formula; space group; case; experiment; functional; result
tetragonal calcium silver tin selenide CaAg2SnSe4; I-42m, tetragonal; with the lattice vectors of CaAg2SnS4; -; PBEsol+D3; mean electron effective mass 0.16 m_e
rhombohedral manganese monoselenide; R-3m, rhombohedral; -; -; r2SCAN+rVV10; net magnetic moment 0.0 μB/atom
cubic ordered Sn0.5Si0.5O2; F-43m, cubic; -; -; r2SCAN; formation energy -2.1 eV/atom
C4H7I2NS2; Cc; +2.4% uniaxial strain along [010], other dimensions held; -; PBEsol; "lowest optical phonon at the zone centre (negative if imaginary) 19.26 cm⁻¹; mean electronic relative permittivity 3.778; long-wavelength refractive index (mean over directions) 1.944"
orthorhombic intermetallic Au2Cu3NiIn2; Amm2, orthorhombic; -; -; MACE-MPA-0 (machine-learned potential); bulk modulus 108 GPa
rhombohedral magnesium beryllium zinc telluride Mg2Be2ZnTe5; R3m, rhombohedral; -; -; HSE06; computed band gap 0.0 eV
tetragonal intermetallic Ti5Pt4Al; P4/mmm, tetragonal; -; -; r2SCAN+rVV10; formation energy -0.8 eV/atom
D0a MoNi3; -; +1.6% isotropic strain within the (001) plane; -; r2SCAN; "longest distance from Mo to its first shell of neighbours 2.597 Å; strain normal to the (001) plane -1.283 %"
hexagonal lutetium gold silicide LuAuSi; P-6m2, hexagonal; uniaxially strained by +2.25% along [0001]; unstrained LuAuSi (P-6m2): volume 18.79 Å³/atom (diffraction); PET-OMat-S (machine-learned potential); volume 19 Å³/atom
monoclinic ordered Mg2TeI1.5Br0.5; Cm, monoclinic; -; -; PET-OMat-S+D3(BJ) (machine-learned potential); volume 29 Å³/atom
trigonal Pb5MgSe3Te3; P3m1, trigonal; -4.5% isotropic strain within the (11-20) plane; -; PET-OMat-S (machine-learned potential); "energy relative to the unstrained cell 28.10 meV/atom; mean in-plane stress, positive in tension -3.461 GPa"
FeCo2Zn3; Cmmm; -; -; r2SCAN; "density of states within about 0.2 eV of the Fermi level 0.522 states/eV per atom; spin polarisation near the Fermi level -48.06 %; largest spin moment on one atom 2.754 μB"
tetragonal intermetallic Ti2ZnGa; P4/mmm, tetragonal; -; -; PET-OMat-S (machine-learned potential); volume 16 Å³/atom
KSeO4; P-1; -; -; r2SCAN; mean electron effective mass 1.62 m_e
Ag2CdSiS2Se2; C2; -; -; mBJ; hole mass (harmonic mean over directions) 1.268 m_e
orthorhombic intermetallic V2FeGa; Ama2, orthorhombic; -; -; MACE-MPA-0 (machine-learned potential); lowest optical phonon at the zone centre (negative if imaginary) 104.3 cm⁻¹